Crystal & Space group & Case & Theory & Remark & Result & experimental value \\
\hline
Ca4MnFeN4 & Cm & - & HSE06 hybrid DFT & not the ground state & highest spin magnetic moment among all atomic sites 2.676 μ_B & - \\
rhombohedral BiFeO3 & - & under biaxial strain of +2% in the (10-10) plane & r2SCAN+rVV10 & - & highest spin magnetic moment among all atomic sites 3.877 μ_B; strain energy Es 4.235 meV/atom; half-trace of the in-plane stress tensor (compression negative) 2.688 GPa & unstrained BiFeO3 (rhombohedrally distorted perovskite, R3c): ordered moment 4.11 μB (single crystal, for Fe) \\
AgMnInS3 & P1 & under biaxial strain of +1% in the (001) plane & Hartree-Fock & - & highest spin magnetic moment among all atomic sites 4.777 μ_B; strain energy Es 1.406 meV/atom; half-trace of the in-plane stress tensor (compression negative) 0.846 GPa & - \\
ZnMnO3 & R-3 & - & r2SCAN+rVV10 & - & highest spin magnetic moment among all atomic sites 2.644 μ_B & - \\
ErFe2Si2 & I4/mmm & under biaxial strain of +2% in the (001) plane & PBEsol+SOC & - & highest spin magnetic moment among all atomic sites 2.452 μ_B; max. abs. orbital moment on a single atom 3.293 μ_B & - \\
K2FeGeTe4 & I-42m & [001] axis strained uniaxially by -1% & M06-SX & - & highest spin magnetic moment among all atomic sites 3.633 μ_B; strain energy Es 0.776 meV/atom; longitudinal stress in uniaxial tension (+) or compression (−) -0.591 GPa & - \\
Cu2MnZrO4 & Amm2 & - & DFT (PBEsol) & doubtful & highest spin magnetic moment among all atomic sites 3.907 μ_B & - \\
Cd2Mn2SeTe3 & P3m1 & at the lattice parameters of Cd2Zn2SeTe3 & HSE03 & - & highest spin magnetic moment among all atomic sites 4.628 μ_B & - \\
CaCrBr5Cl & P1 & - & HSE06 hybrid DFT & - & highest spin magnetic moment among all atomic sites 2.899 μ_B & - \\
VTiTaO6 & P42nm & - & MS0 & - & highest spin magnetic moment among all atomic sites 1.793 μ_B & - \\
ilmenite-type MnNiO3 & - & - & DFT-LDA & - & highest spin magnetic moment among all atomic sites 2.355 μ_B & ordered moment 2.2 μB (for Mn, neutron diffraction) \\
CsNaMoCl6 & P312 & - & HSE12s & - & highest spin magnetic moment among all atomic sites 1.743 μ_B & - \\